First-principles data

ordered In<sub>2</sub>Te<sub>2.5</sub>S<sub>0.5</sub> (space group Cm), neutral tellurium vacancy defect (site 3 of 3), 30-atom cell, from the pure elements by DFT (PBE) (remark: doubtful: it includes the strain energy of another functional's geometry) → formation energy 0.71 eV
B<sub>2</sub>NP(11-20) slab (space group R3m), 8.7 Å film by DFT (PBEsol) → ionization energy 4.81 eV
Ca<sub>4</sub>Al<sub>6</sub>O<sub>13</sub> (space group I-43m) by DFT (PBEsol) → volume 14.8 Å³ per atom; vs observed: volume 15.12 Å³/atom (diffraction)
IrSbTe (space group Pca21), (100) surface, 6.4 Å film by HSE06@PBE → theoretical band gap 0.79 eV
ferroelectric LiNbO3 (space group R3c) by PET-OMAD-S (machine-learned potential) → volume 10.5 Å³ per atom; vs observed: volume 10.63 Å³/atom (293 K, diffraction)
Al<sub>2</sub>Co (space group P-3m1) by DFT (PBEsol) → density of states within about 0.4 eV of the Fermi level 0.638 states/eV per atom, spin polarisation near the Fermi level -12.66 %, largest spin moment on one atom 0.477 μB
MnFeTe<sub>2</sub>(10-10) slab (space group P-3m1), 3.5 Å film by DFT (PBEsol) → mean distance to the nearest neighbour 2.624 Å, distance between the film's outermost nuclei 2.400 Å, shortest distance between two atoms 2.607 Å
ordered In<sub>0.5</sub>Ga<sub>0.5</sub>N (space group R3m) by PET-OMAD-S (machine-learned potential) → volume 13.4 Å³ per atom
MgI<sub>2</sub>, neutral magnesium vacancy defect in a sheet, 36-atom cell, I-rich by PET-OMat-S (machine-learned potential) → formation energy 1.00 eV
NaHg<sub>2</sub>(10-10) slab (space group P6/mmm), 4.5 Å film by DFT (PBE) → surface energy 0.32 J/m²
α-Bi<sub>2</sub>Pd (space group C2/m) by r²SCAN+SOC → density of states within about 0.4 eV of the Fermi level 0.402 states/eV per atom
L10 AgPd by DFT (PBE) → density 10.82 g/cm³, mean distance to the nearest neighbour 2.838 Å, mean distance from Ag to its 12 nearest neighbours 2.855 Å, mean distance from Pd to its 12 nearest neighbours 2.855 Å